{"formula": "rock-salt LaSb", "sg": "Fm-3m", "xc": "SCAN", "average volume per atom [Å3/atom]": 34.9, "expt.": "volume 33.93 Å³/atom (diffraction)"}
{"formula": "Li5Mg3", "sg": "Cmmm", "xc": "PBEsol", "average distance between Li and its 12 nearest neighbours [Å]": 3.105}